formula & space group & system & method & remark & result & observed \\
\hline
orthorhombic Cu$_2$Cr$_4$CN & Pmm2, #25 & +1.5% uniaxial strain along [001] & PBEsol+DMFT & - & largest lasting moment of a d shell in the paramagnet 1.049 μB; largest instantaneous moment of a d shell 2.331 μB; mass enhancement of the quasiparticles 1.684 & - \\
rhombohedral Sn$_4$Ti$_6$Zr & R$\bar{3}$m, #166 & -2% biaxial strain in the (0001) plane & PET-MAD-S 1.6 (machine-learned potential) & - & volume 19 Å³ per atom & - \\
monoclinic C$_7$H$_8$Cl$_2$O$_4$ & C2, #5 & at 4 GPa & r2SCAN+D3(BJ) & doubtful & mean electron mass 4.10 electron masses & - \\
orthorhombic B$_3$Al$_4$As$_6$Sb & Imm2, #44 & - & r²SCAN & - & energy of formation -0.1 eV per atom & - \\
cubic TiYF$_6$ & Fm$\bar{3}$m, #225 & +1% biaxial strain in the (110) plane & HSE06 & - & largest spin moment on one atom 0.906 μB & - \\
ZrP2O6H2 & P-3m1 & +1.6% biaxial strain in the (0001) plane & HSE06+D3 & - & calculated smallest direct gap 5.915 eV; energy relative to the unstrained cell 4.135 meV/atom; mean in-plane stress, positive in tension 3.376 GPa & - \\
rhombohedral Sn$_2$Ge$_3$Se$_3$Te$_2$ & R$\bar{3}$m, #166 & - & PET-MAD-S 1.6 (machine-learned potential) & - & energy of formation -0.2 eV per atom & - \\
trigonal Al$_5$Ru$_4$Ni & P3m1, #156 & - & PET-OMat-S (machine-learned potential) & - & energy of formation -0.2 eV per atom & - \\
tetragonal In$_5$FeY & P4/mmm, #123 & - & AM05 & - & net moment 0.0 μB per atom & - \\
tetragonal Au$_3$Mn$_2$ & I4/mmm, #139 & +3% biaxial strain in the (001) plane & TM & - & net moment 1.6 μB per atom & - \\
monoclinic Au$_8$Li$_3$ & C2/m, #12 & on the lattice of Pd3Au8 & LDA & - & density of states within about 0.4 eV of the Fermi level 0.258 states/eV per atom & - \\
rhombohedral CS$_{14}$ & R$\bar{3}$m, #166 & at 1 GPa & HSE06+D3 & - & volume 25 Å³ per atom & CS14 (R-3m) at ambient pressure: volume = 25.30 Å³/atom (diffraction) \\
orthorhombic SbAlBP$_3$ & Imm2, #44 & - & MACE-MPA-0 (machine-learned potential) & doubtful: it relaxed to a cell whose proportions differ from the given one's by over 8% & energy of formation 0.0 eV per atom & - \\
orthorhombic CoZrGe & Pnma, #62 & +1% biaxial strain in the (001) plane & PBEsol & - & volume 15 Å³ per atom & - \\
AuCl3 & P21/c & +2.25% biaxial strain in the (001) plane & r2SCAN+rVV10 & - & median energy of the optical transitions 4.544 eV; energy relative to the unstrained cell 0.958 meV/atom; mean in-plane stress, positive in tension 0.297 GPa & - \\
monoclinic Ti$_2$WCr$_3$C$_6$ & C2/m, #12 & -3% uniaxial strain along [010] & r²SCAN & - & density of states within about 0.4 eV of the Fermi level 0.405 states/eV per atom; spin polarisation near the Fermi level 39.16 %; largest spin moment on one atom 2.248 μB; energy relative to the unstrained cell 12.41 meV/atom; uniaxial stress, positive in tension -13.78 GPa & - \\
tetragonal Ga$_2$AuCuLa & I$\bar{4}$m2, #119 & - & PET-OMAD-S (machine-learned potential) & - & shear modulus (Hill average) 16.39 GPa; Young's modulus (Hill average) 46.30 GPa; elastic constant C11 115.2 GPa; elastic constant C12 64.15 GPa; elastic constant C13 77.85 GPa; elastic constant C33 132.9 GPa & - \\
monoclinic Ga$_2$In$_2$GeO$_8$ & C2/m, #12 & - & PBEsol+D3 & - & mean electron mass 0.23 electron masses & - \\
monoclinic Ga$_3$Al$_3$Ag$_8$ & Pm, #6 & Pm order with 29% unlike pairs & PBEsol & - & energy of formation 0.0 eV per atom & - \\
Cu2ZnGeTe4 & I-42m & - & HSE06 & - & calculated smallest direct gap 0.504 eV & - \\
tetragonal Mo$_4$WCr$_7$V$_2$Ta$_2$ & I$\bar{4}$2m, #121 & - & r²SCAN & - & volume 14 Å³ per atom & - \\
tetragonal Co$_2$YSb$_2$ & I4/mmm, #139 & - & LDA & - & orbital moment of the most magnetic element 0.057 μB; Poisson's ratio (Hill average) 0.348; longitudinal speed of sound in a polycrystal 4.641 km/s; transverse speed of sound in a polycrystal 2.239 km/s; elastic Debye temperature 285.0 K & - \\
PdFeOTe & Pmmn & spins 90° spiral & PBEsol & - & mean distance to the nearest neighbour 2.328 Å & - \\
MgCd2HgTe4 & P3m1 & - & PBEsol & - & energy of formation -0.4 eV per atom & - \\